Formula, Symmetry, Case, Theory, Volume per atom [A^3/atom], experiment
trigonal Al₃InN₃Sb, P3m1, -, r2SCAN meta-GGA, 16, -
In2BP3, I-4m2, -3.6% biaxial strain in the (001) plane, DFT (PBEsol), 19, -
tetragonal ordered Mg₀.₅Cd₀.₅Se, P4/mmm, -, HSEsol, 21, -
rhombohedral Al₃B₂As₄Sb, R3m, -, DFT (PBEsol), 20, -
orthorhombic InZn₃Ag₄La₂, Amm2, -, DFT (PBEsol), 21, -
orthorhombic GaPdRhCa₂, Imm2, -, GAM, 22, -
trigonal Bi₄P₂S₃, P3̄m1, -, r²SCAN+D3(BJ), 25, -
tetragonal Sn₂La₄Ca₂ON, I4/mmm, -, DFT (PBEsol), 24, -
Zr2Se, P4/nmm, -, PET-OMAD-S (machine-learned potential), 21, Zr2Se (Pnnm): volume = 19.91 Å³/atom (diffraction)
trigonal Al₆N₅As, P31m, -, DFT (PBEsol), 12, -
chalcopyrite AlAgTe₂, -, -, PET-MAD-S 1.6 (machine-learned potential), 31, volume = 29.31 Å³/atom (diffraction)
orthorhombic SnO₂, Pbca, -, r²SCAN+SOC, 13, SnO2 (P42/mnm): volume = 11.97 Å³/atom (diffraction)
rhombohedral ordered Mg₀.₈Zn₀.₂Te, R3m, -, PET-MAD-S 1.6 (machine-learned potential), 33, -
BaCaAuGa, R3m, -, r2SCAN meta-GGA, 34, -
trigonal Ti₂Ta₄C₃, P3m1, -, DFT (PBEsol), 13, -
trigonal SiGe₂, P3̄m1, -, GFN1-xTB (tight binding), 24, -
orthorhombic MgCN₂, Pnma, at 3 GPa, r2SCAN meta-GGA, 10, -
rhombohedral ordered Sr₀.₅Ca₀.₅Br, R3̄m, -1.5% uniaxial strain along [1-100], DFT (PBEsol), 38, -
orthorhombic In₂RhY, Cmcm, -0.8% biaxial strain in the (100) plane, r²SCAN+SOC, 21, -
TiIrCoAl, F-43m, -, DFT (PBEsol), 13, -
tetragonal Ga₂ZnMgSr, I4̄m2, -0.75% biaxial strain in the (110) plane, DFT (PBEsol), 21, -
orthorhombic CoIrRuNb, Pmmm, -, SevenNet-l3i5 (machine-learned potential), 14, -
wolframite-type InVO4, P2/c, +1.5% biaxial strain in the (100) plane, DFT (PBEsol), 11, unstrained InVO4 (Cmcm): volume = 13.53 Å³/atom (diffraction)
ZrNi5, Cmmm, +0.8% uniaxial strain along [010], PET-OMAD-S (machine-learned potential), 12, -